Calculated properties

trigonal Nb2TiSiC4 (P3m1) by PBEsol => electronic DOS in a window of about ±0.2 eV centered on the Fermi energy 0.420 states/eV per atom, shear modulus (VRH average) 48.91 GPa, VRH Young's modulus 135.1 GPa, second-order elastic constant C11 287.5 GPa, second-order elastic constant C12 139.6 GPa, second-order elastic constant C13 173.7 GPa
monoclinic RbTaSBr4 (C2) by r2SCAN+D3(BJ) => lattice parameter a 12.06 Å, b lattice parameter 5.219 Å, c-axis lattice parameter 7.333 Å, density 4.736 g/cm³, ⟨d_NN⟩ 2.573 Å, lattice parameter β (conventional cell) 110.1 degrees
tetragonal Ta2Si (I4/mcm), +1.2% (110) biaxial strain by PBEsol => min. optical phonon freq. at Γ (imag. as negative) 102.6 1/cm
monoclinic SrPbO3 (C2/m) by PBEsol => theoretical VBM–CBM gap 0.89 eV [experimental value: SrPbO3 (Pnma): band gap 1.76 eV (optical)]